Simulation summary

With r2SCAN+rVV10, we obtain for NaSi3BO8 (space group P-1) a magnetic moment of 0.0 μB per atom.
With r2SCAN+rVV10, we obtain for Cs2K4Zn2O5 (space group P42/mnm) (no spin) a volume per atom of 21 A^3/atom.
Calculations on In3AgP2Te2 (space group P-4m2) with hybrid DFT (HSE06) yield a calculated smallest direct gap of 0.73 eV.
Calculations on CaFe2O4-type calcium gallate with DFT (r2SCAN) yield a volume per atom of 10 A^3/atom. Experiment gives CaGa2O4 (P21/c) a volume of 13.29 Å³/atom (diffraction).
With r2SCAN+U+rVV10, we obtain for Sr4V4O11 (space group Pm) a modulus of elasticity in shear of 83 GPa and an E of 209 GPa.
With hybrid DFT (HSE06), we obtain for Ag2S3 (space group Fdd2) a calculated smallest direct gap of 2.23 eV, a density ρ of 4.04 g/cm³ and an energy relative to the most stable decomposition products of 59 meV/atom.
Calculations on CuFe2V3O12 (space group P-1) with r2SCAN+U yield a modulus of elasticity in shear of 34 GPa and an E of 88 GPa.
Calculations on ZrAg2Cs2Te4 (space group C222) with HSE06+D3 yield a calculated smallest direct gap of 2.26 eV, a calculated energy gap including spin-orbit interaction of 1.82 eV, a density ρ of 5.83 g/cm³ and an energy relative to the most stable decomposition products of -20 meV/atom.
Calculations on V3Mn2O8 (space group P63mc) with DFT (r2SCAN) yield a calculated energy gap of 0.5 eV.
Calculations on FeCaOSe (space group Cmc21) with hybrid DFT (HSE06) yield a calculated smallest direct gap of 3.10 eV. Experiment gives it a band gap of 2.11 eV (polar orthorhombic layered polymorph (Cmc21), powder, diffuse reflectance UV-visible spectroscopy).
Calculations on KBPO4F (space group Cc) with DFT (r2SCAN) yield a volume per atom of 13 A^3/atom.
With DFT (r2SCAN), we obtain for Ti2PbCaO6 (space group Pmn21) a density ρ of 6.19 g/cm³, an energy relative to the most stable decomposition products of 34 meV/atom and a cohesive energy of 6.09 eV/atom.
With DFT (r2SCAN), we obtain for FeRu2Si (space group R-3m) an E_f of -0.4 eV/atom.
With DFT (r2SCAN), we obtain for Bi2NiZr6 (space group P-62m) a bulk modulus B0 of 112 GPa.
Calculations on ZrFeF6 (space group P-1) with r2SCAN+U yield a maximum local magnetic moment of 3.48 Bohr magnetons, a Js of 0.00 T and an energy advantage of parallel spin alignment over the best alternative arrangement of -1 meV per magnetic atom.
Calculations on SrCd2P2 (space group P-3m1) with DFT (r2SCAN) yield a bulk modulus B0 of 59 GPa.
With DFT (r2SCAN), we obtain for IrSc2Na3O6 (space group C2/m) a volume per atom of 11 A^3/atom.
With DFT (r2SCAN), we obtain for FeNbGe (space group Ima2) (ISPIN = 1) a density ρ of 8.75 g/cm³, a cohesive energy of 5.16 eV/atom and a Fermi-level density of states of 0.694 per eV per atom.
With DFT (r2SCAN), we obtain for TaTi7C8 (space group Fm-3m) an E_f of -1.0 eV/atom.
With DFT (r2SCAN), we obtain for BiIrZr (space group F-43m) a volume per atom of 22 A^3/atom.
With DFT (r2SCAN), we obtain for HP3-silicon disulfide a modulus of elasticity in shear of 22 GPa and an E of 53 GPa.
With DFT (r2SCAN), we obtain for the (112) face of Ni2Sc2Si3 (space group Cmcm) (ISPIN = 1) a work function φ of 4.2 eV.
With DFT (r2SCAN), we obtain for MgSr2BaO4 (space group Cmmm) an E_f of -2.7 eV/atom.
Calculations on SnMgGd (space group I4/mmm) with DFT (r2SCAN) yield a bulk modulus B0 of 60 GPa.
With an optimally tuned hybrid (PBE-based, with a spin-orbit correction), we obtain for La3TlO6 (space group Cmc21) a calculated direct–fundamental bandgap difference (optimally tuned hybrid functional) of 0.15 eV.
With PBEsol+DMFT at 600 K, paramagnetic, we obtain for CaFeO3 (space group Pnma) (double counting: following, bands: pbesol, kelvin: 600) a DMFT spectral gap in the paramagnetic state of 0.0 eV, a largest persistent on-site moment along one axis in the paramagnetic DMFT solution of 3.71 Bohr magnetons and a largest instantaneous local magnetic moment along one axis from DMFT of 3.88 Bohr magnetons.
With r2SCAN+DMFT at 600 K with a fixed double counting, we obtain for Ga3Fe7 (space group C2/m) a share of the density of states projected onto magnetic ions at the poorer gap edge in dynamical mean-field theory (0 if there is no gap or a wide band sets it) of 0.00 % and a site-averaged persistent magnetic moment μ_Fe in DMFT of 1.71 Bohr magnetons.
With DFT (r2SCAN), we obtain for Sc2RhSn6 (space group Cmmm) a magnetic moment of 0.0 μB per atom.
Calculations on ZnAl4As4Se (space group R3m) with DFT (r2SCAN) yield a magnetic moment of 0.0 μB per atom.
Calculations on CaRbAs (space group P4/nmm) with r2SCAN+rVV10 yield a magnetic moment of 0.0 μB per atom.
With DFT (r2SCAN), we obtain for ZrBa6O8 (space group Fm-3m) a modulus of elasticity in shear of 41 GPa and an E of 106 GPa.
Calculations on the (001) face of V3Sr4O10 (space group I4/mmm) with DFT (r2SCAN) yield a γ_surf of 0.7 J/m2.